| compound | space group | system | functional | remark | result | observed |
|---|---|---|---|---|---|---|
| CSi5N8 | I-4 | neutral Si-on-C antisite, 56-atom cell, from the pure elements | PBE | doubtful: it includes the strain energy of another functional's geometry | formation energy -4.60 eV | - |
| CoNi4Cu | Cm | - | MACE-MPA-0 (machine-learned potential) | - | transverse speed of sound in a polycrystal 3.035 km/s; elastic Debye temperature 453.3 K | - |
| SbAsTa2O8 | Pnn2 | - | HSE06 | doubtful: it includes the strain energy of another functional's geometry | energy of mixing from AsTaO4 and SbTaO4 in the Pnna structure -3.612 meV/atom | - |
| GaAl2N3 | Cm | Si at the Ga position (site 2 of 2), 1 in 6 | SevenNet-0 (machine-learned potential) | - | substitution energy -1.30 eV | - |
| MgSiN2 | P3m1 | (11-20) surface, 7.7 Å film | r2SCAN | - | calculated smallest direct gap 2.134 eV | MgSiN2 (Pna21): smallest direct gap 6.35 eV (film, optical transmittance) |
| CaMg2Bi2 | P-3m1 | - | PBEsol | - | lattice constant a 4.732 Å; lattice constant c 7.593 Å | a = 4.724, c = 7.651 Å (173 K, diffraction) |
| NbSbO5 | Cc | neutral Nb vacancy, 28-atom cell | PBE | doubtful | largest spin moment on one atom 1.201 μB | - |
| MgSbS3 | - | two-dimensional crystal | revPBE+D3(BJ) | - | ionization energy 6.63 eV | - |